Computed values

1. LuCuO2 (R-3m): an estimate of Ce³⁺'s light (PBEsol ΔSCF and a learned potential's force constants, scaled to measurement) estimated Ce³⁺ 5d→4f emission energy 2.60 eV
2. Li6CS (P4/mmm): r²SCAN+rVV10 formation enthalpy -0.30 eV per atom
3. cubic Ru6ScGdC2 (Fm-3m): r2SCAN net magnetic moment μ 0.70 μB per atom
4. tetragonal Cr2OF5 (I-4m2): a test of r²SCAN+U's magnetic order (no splitting calculated) mean AM spin splitting at the HSE06 level 0.000 eV